DFT results

Compound; Symmetry; System; observed; Functional; Result
PbTe; P-6m2; -; "PbTe (Fm-3m): Young's modulus = 58 GPa; PbTe (rock salt, Fm-3m): shear modulus = 21.1 GPa (ultrasonic sound velocity)"; PBEsol; "density of states within about 0.2 eV of the Fermi energy 0.321 states/eV per atom; average Fermi velocity 5.116 10⁵ m/s; polycrystalline shear modulus in the Voigt-Reuss-Hill approximation 11.88 GPa; Hill Young's modulus EH 32.32 GPa; c11 41.83 GPa; c12 29.72 GPa"
trigonal C3 Ta2 Zr1; P3̄m1; -; -; PBE; density of states within about 0.2 eV of the Fermi energy 0.290 states/eV per atom
Li2CuSn; F-43m; -; -; r2SCAN; "density of states within about 0.2 eV of the Fermi energy 0.252 states/eV per atom; average Fermi velocity 10.22 10⁵ m/s"
face-centered cubic Ir; -; shear strain of +6.75% between the [001] and [110] directions; Ir (Fm-3m): product of resistivity and mean free path = 3.8 10⁻¹⁶ Ω m² (film, 295 K, by Fuchs' model, Fuchs-Sondheimer fit of resistivity against thickness); PBE; "density of states within about 0.2 eV of the Fermi energy 0.992 states/eV per atom; average Fermi velocity 7.312 10⁵ m/s; intraband plasma frequency ωp (isotropic average) 10.38 eV; orientation-averaged ρλ product 3.723 10⁻¹⁶ Ω m²; ΔE vs. the undeformed cell 54.04 meV atom⁻¹; tangential stress 17.48 GPa"
CrB-type CaSi; -; -; -; optB86b-vdW; "density of states within about 0.2 eV of the Fermi energy 0.446 states/eV per atom; average Fermi velocity 3.682 10⁵ m/s"
tetragonal Cd3 V1; I4/mmm; lattice fixed to that of VAl₃; -; r2SCAN; "density of states within about 0.2 eV of the Fermi energy 0.322 states/eV per atom; average Fermi velocity 5.579 10⁵ m/s; spin polarization P close to the Fermi level -75.74 %; largest local spin magnetic moment μ_spin 2.303 μB"
hexagonal S2 Sb1 Ta1; P6̄m2; -; -; PBE; density of states within about 0.2 eV of the Fermi energy 0.314 states/eV per atom
tetragonal N1 Si1 Ti1; I4̄m2; -; -; LDA; density of states within about 0.2 eV of the Fermi energy 0.736 states/eV per atom
Heusler LiNi₂Sn; -; lattice fixed to that of MgNi₂Sn; -; SCAN; "density of states within about 0.2 eV of the Fermi energy 0.664 states/eV per atom; average Fermi velocity 4.514 10⁵ m/s; spin polarization P close to the Fermi level -33.36 %; largest local spin magnetic moment μ_spin 0.260 μB"
rutile-type IrO₂; -; biaxially strained by +2.4% in the (001) plane; -; r2SCAN; "density of states within about 0.2 eV of the Fermi energy 0.510 states/eV per atom; ΔE vs. the undeformed cell 17.36 meV atom⁻¹; ⟨σ∥⟩ (tension positive) 10.46 GPa"
C15 CaPd2; Fd-3m; -; -; PBEsol; "density of states within about 0.2 eV of the Fermi energy 0.579 states/eV per atom; polycrystalline shear modulus in the Voigt-Reuss-Hill approximation 43.74 GPa; Hill Young's modulus EH 115.8 GPa; c11 153.1 GPa; c12 87.31 GPa; c44 52.93 GPa"
tetragonal C1 Mo1 N2 Ti2; I4mm; -; -; PBEsol; "density of states within about 0.2 eV of the Fermi energy 0.421 states/eV per atom; polycrystalline shear modulus in the Voigt-Reuss-Hill approximation 161.1 GPa; Hill Young's modulus EH 410.7 GPa; c11 512.9 GPa; c12 302.7 GPa; c13 135.3 GPa"